First-principles data

Task: estimate the DFT (r2SCAN) result for CaMnNiP2 (space group I-4m2).
Answer: volume 15.2 Å³/atom

Q: What does DFT (r2SCAN) give for Ca2MgPt7P3 (space group I-4m2)?
A: The energy of formation is -1.03 eV/atom.

Experiment gives Hg2CN2Cl2 (P21/c) a volume of 19.75 Å³/atom (diffraction).
Task: estimate the DFT (r2SCAN) result for Hg$_{2}$CN$_{2}$Cl$_{2}$ (space group No. 14).
Answer: volume 20.4 Å³/atom

Task: estimate the DFT (r2SCAN) result for Aurivillius-phase Ta$_{2}$Bi$_{2}$BaO$_{9}$ (space group No. 139).
Answer: nearest neighbours (Ta–O) 1.87 Å, nearest neighbours (Bi–O) 2.31 Å and nearest neighbours (Ba–O) 2.78 Å

Q: What does r2SCAN+rVV10 give for the mercury ruthenium bromide Hg$_{2}$RuBr$_{8}$ (space group No. 2)?
A: The sizes of spin moments (with spin-orbit coupling, Ru) is 1.27 μB.

Q: What does DFT (r2SCAN) give for IrTaP$_{3}$O$_{12}$ (space group No. 1)?
A: The energy of formation is -2.22 eV/atom.

Q: What does DFT (r2SCAN) give for the Fe-Rh-Ir compound Fe$_{3}$RhIr (space group No. 63)?
A: The electrons per atom (filled shells, Fe 3d) is 6.5, the band centre from the Fermi level (filled shells, Fe 3d) is -3.48 eV, the electrons per atom (filled shells, Rh 4d) is 8.4, the band centre from the Fermi level (filled shells, Rh 4d) is -3.25 eV, the electrons per atom (filled shells, Ir 5d) is 8.1 and the band centre from the Fermi level (filled shells, Ir 5d) is -3.33 eV.

Task: estimate the r2SCAN+U result for TbNi(SO4)(OH)3 (space group P212121).
Answer: net moment without 4f moments 2 μB per formula unit and magnetisation without 4f moments 0.17 T

Task: estimate the DFT (r2SCAN) result for argyrodite-type Ag$_{7}$AsS$_{6}$.
Answer: mean electron mass 0.31 m_e

Task: estimate the DFT (r2SCAN) result for the Y-Sc-In compound Y$_{5}$Sc$_{4}$In$_{4}$ (space group No. 87).
Answer: width of hyperbolic range 0.00 eV and mean interband ε2 from 800 to 2500 nm 36

Q: What does DFT (r2SCAN) give for the Ba-Mg compound BaMg$_{3}$ (space group No. 225)?
A: The mean Bader basin volume (Ba) is 31.7 Å³ and the mean Bader basin volume (Mg) is 30.1 Å³.

Task: estimate the DFT (r2SCAN) result for Ca$_{7}$Si$_{3}$N$_{2}$ (space group No. 10).
Answer: colour CIELAB (L*) 65, colour CIELAB (a*) -4, colour CIELAB (b*) 0.00 and colour CIELAB (C*) 4

Q: What does r2SCAN shifted to the HSE06 gap give for the sodium niobium oxide NaNbO$_{3}$ (space group No. 31)?
A: The onset of direct absorption at 1 per μm is 4.23 eV, the calculated onset above band gap is 0.47 eV, the onset of direct absorption at 10 per μm is 4.54 eV, the direct absorption at 589 nm is 0.00 per μm and the efficiency of an ideal solar cell 0.5 μm thick by direct absorption is 0.0 %.

Q: What does DFT (r2SCAN) give for the Mg-Zr-Ag compound Mg$_{2}$ZrAg (space group No. 123)?
A: The quadrupole coupling size (Zr) is 4.42 MHz and the highest NQR line (Zr) is 1.18 MHz.

Q: What does DFT (r2SCAN) give for the Ca-In-Sn compound Ca$_{6}$In$_{5}$Sn (space group No. 65)?
A: The unscreened plasma energy of free electrons is 5.17 eV, the lowest plasmon is 11.38 eV, the plasmonic quality −ε1/ε2 at 633 nm is 0.94, the sunlight absorbed by an opaque piece is 33 %, the daylight through a 10 nm film is 38 % and the width of hyperbolic range is 0.00 eV.

Task: estimate the r2SCAN+rVV10 result for C$_{11}$H$_{14}$BCoF$_{4}$ (space group No. 9).
Answer: nearest neighbours (C–H) 1.08 Å, nearest neighbours (B–F) 1.40 Å, nearest neighbours (C–C) 1.41 Å and nearest neighbours (Co–C) 2.01 Å